Calculated properties

r²SCAN predicts that RhGe3AsP2 in Cm has a volume of 18.5 Å³/atom.
In the lab, BaRuO3 (R-3m) shows a volume of 13.78 Å³/atom (diffraction). r²SCAN predicts that barium ruthenate (BaRuO3) in P63/mmc (NSP calculation) has a volume of 14.4 Å³/atom.
As measured, Sb2O5 (C2/c) has a volume of 11.37 Å³/atom (diffraction). r²SCAN gives antimony(V) oxide (Sb2O5) in I-4 a volume of 17.8 Å³/atom.
r²SCAN predicts that KHfS2 in R-3m (NSP calculation) has a volume of 22.0 Å³/atom.
r²SCANh gives LiCaP7 in Pna21 a volume of 24.9 Å³/atom.
r²SCAN+D4 predicts that WMo2Te6 in Cm has a volume of 26.1 Å³/atom.
r²SCAN+U predicts that Mn7V2O10 in P-1 has a volume of 11.0 Å³/atom.
As measured, Pb3O2(SeO3) (Cmc21) has a volume of 17.99 Å³/atom (296 K, diffraction). r²SCAN+rVV10 gives plumboselite (Pb3O2(SeO3)) in Cmc21 a volume of 17.9 Å³/atom.
When LiGeTaO5 (C2/c) is measured, the volume is 12.59 Å³/atom (diffraction). GGA-PBE predicts that LiGeTaO5 in C2/c has a volume of 12.9 Å³/atom.
When C6H12PON3 (R3m) is measured, the volume is 7.89 Å³/atom (diffraction). r²SCAN+D4 predicts that C6H12PON3 in R3m has a volume of 7.8 Å³/atom.
GGA-PBE predicts that PdTa2S5 in C2/m has a volume of 19.6 Å³/atom.
r²SCAN gives LiHo(CN2)2 in C2/m a volume of 13.7 Å³/atom.
r²SCAN gives Ca4Al2Si2O11 in C2 a volume of 10.8 Å³/atom.
r²SCAN predicts that CrTc in Pm-3m has a volume of 13.1 Å³/atom.
r²SCAN+U gives FeRuO4 in I41md a volume of 10.5 Å³/atom.
r²SCAN+rVV10 gives SnTaO2F3 in P-1 a volume of 16.3 Å³/atom.
In the lab, ScFe2Si2 (Pbcm) shows a volume of 13.44 Å³/atom (diffraction). r²SCAN gives ScFe2Si2 in I4/mmm (no spin) a volume of 13.7 Å³/atom.
Measurements on Li3N (P6/mmm) find a volume of 11.36 Å³/atom (diffraction). r²SCAN predicts that lithium nitride (Li3N) in R-3m has a volume of 8.9 Å³/atom.
Experiment gives ZnCl2 (P21/c) a volume of 25.33 Å³/atom (diffraction). r²SCAN gives ZnCl2 in Pnma a volume of 21.2 Å³/atom.
r²SCAN gives Na2MgGe5 in I-42d a volume of 22.1 Å³/atom.
r²SCAN+D3 predicts that Mg(OH)2·H2O in P1 has a volume of 8.1 Å³/atom.
r²SCAN gives Cs2NaP7 in Cm a volume of 30.0 Å³/atom.
When UPtGe (Imm2) is measured, the volume is 19.49 Å³/atom (diffraction). GGA-PBE gives UPtGe in Pnma a volume of 19.6 Å³/atom.
r²SCAN+rVV10 gives TlHgBr3 in Cmcm a volume of 30.0 Å³/atom.